HSE06 run on (0001) Fe3Si surface (P63/mmc), 6.1 Å thick film finished: total magnetic moment per atom = 1.98 Bohr magnetons per atom
HSE12 run on (110) MnCo4 surface (I4/m), 11.6 Å thick film finished: total magnetic moment per atom = 2.36 Bohr magnetons per atom
rev-vdW-DF2 run on Cu2RuBr6 (R-3) finished: total magnetic moment per atom = 0.22 Bohr magnetons per atom
PBEsol run on Ba2DySbS6 (Fm-3m) finished: total magnetic moment per atom = 0.50 Bohr magnetons per atom
HISS run on MnCo5Ni4 (Pmmm) finished: total magnetic moment per atom = 1.80 Bohr magnetons per atom
r2SCAN run on Sc4AgCu (P4/mmm) (remark: doubtful) finished: total magnetic moment per atom = 0.44 Bohr magnetons per atom
PBEsol run on (010) Fe2Pt2PdNi surface (Cm), 5.7 Å thick film finished: total magnetic moment per atom = 1.40 Bohr magnetons per atom
PBEsol run on PrCd2, (10-10)-oriented slab, thickness ≈ 9 Å finished: total magnetic moment per atom = 0.98 Bohr magnetons per atom
PBEsol run on CrRh2, (010)-oriented slab, ~14 Å slab cut parallel to {10-10} of the hexagonal parent structure, with Ni occupying the outermost Rh sites (remark: doubtful) finished: total magnetic moment per atom = 0.04 Bohr magnetons per atom
LDA run on (10-10) CrRu2 surface (P63/mmc), 7.1 Å thick film finished: total magnetic moment per atom = 0.21 Bohr magnetons per atom
r2SCAN run on Ti4IrCu, (110)-oriented slab, thickness ~8 Å, Au replacing the outermost Cu atoms finished: total magnetic moment per atom = 0.27 Bohr magnetons per atom
v2-sregTM run on (010) Y2FeC2 surface (C2/m), 10.0 Å thick film finished: total magnetic moment per atom = 0.39 Bohr magnetons per atom
HSE06 run on FeCr2Se4 (C2/m) (remark: doubtful: the run may have ended in a false, metastable or unconverged electronic or spin state) finished: total magnetic moment per atom = 0.86 Bohr magnetons per atom
r2SCAN run on (110) Heusler CeCu2In surface, 4.7 Å thick film finished: total magnetic moment per atom = 0.34 Bohr magnetons per atom
r2SCAN+rVV10 run on PdV2Te6 (C2/m), freestanding sheet, 2-layer stack finished: total magnetic moment per atom = 0.35 Bohr magnetons per atom
PBEsol run on MnFeCo6Ni6 (P-6) finished: total magnetic moment per atom = 1.34 Bohr magnetons per atom
PBEsol run on MoRh2Co (Amm2) finished: total magnetic moment per atom = 0.16 Bohr magnetons per atom
HSE12s run on (010) Y2CoMnO6 surface (P21/c), 11.1 Å thick film finished: total magnetic moment per atom = 0.60 Bohr magnetons per atom
LDA run on Mn3Ga2Al2 (C2/m) finished: total magnetic moment per atom = 1.09 Bohr magnetons per atom
HSE06 run on (100) CoPt3Ni2 surface (C2/m), 6.5 Å thick film finished: total magnetic moment per atom = 0.99 Bohr magnetons per atom
OFR2 run on FeCoPt5Ni3 (Cm) finished: total magnetic moment per atom = 0.91 Bohr magnetons per atom
r2SCAN run on FeCo3Pd3 (Imm2) (remark: doubtful: it relaxed to a cell whose proportions differ from the given one's by over 8%) finished: total magnetic moment per atom = 1.41 Bohr magnetons per atom
rVV10 run on PuBr3 (Cmcm), sheet, 2 layers finished: total magnetic moment per atom = 1.25 Bohr magnetons per atom
PBEsol run on FeCoAl2, (110)-oriented slab, thickness ~8 Å, Ir replacing the outermost Co atoms (remark: doubtful) finished: total magnetic moment per atom = 0.30 Bohr magnetons per atom
HISS run on (100) Fe4Ni5 surface (I4/mmm), 3.8 Å thick film finished: total magnetic moment per atom = 1.89 Bohr magnetons per atom
HSE06 run on Co2Pt2Cu (Imm2), (010) surface, 7.2 Å film finished: total magnetic moment per atom = 0.97 Bohr magnetons per atom
r2SCAN run on Fe2Co3Sb4 (Cm) finished: total magnetic moment per atom = 0.84 Bohr magnetons per atom
HSE06 run on (100) SmNi2B2C surface (I4/mmm), 5.4 Å thick film finished: total magnetic moment per atom = 0.97 Bohr magnetons per atom
r2SCAN run on (100) BaMoFeP2 surface (I-4m2), 7.7 Å thick film finished: total magnetic moment per atom = 0.46 Bohr magnetons per atom
WC run on (11-20) NiAg2Cu4 surface (R3m), 6.6 Å thick film finished: total magnetic moment per atom = 0.05 Bohr magnetons per atom
PBEsol run on Ni4SnSiO8 (F-43m) finished: total magnetic moment per atom = 0.57 Bohr magnetons per atom
r2SCAN run on cubic perovskite SrFeO3 (Pm-3m) finished: total magnetic moment per atom = 0.78 Bohr magnetons per atom [measured: saturation moment per atom = 0.7 μB (in a saturating field, 4 K, pulsed-field magnetization along [111])]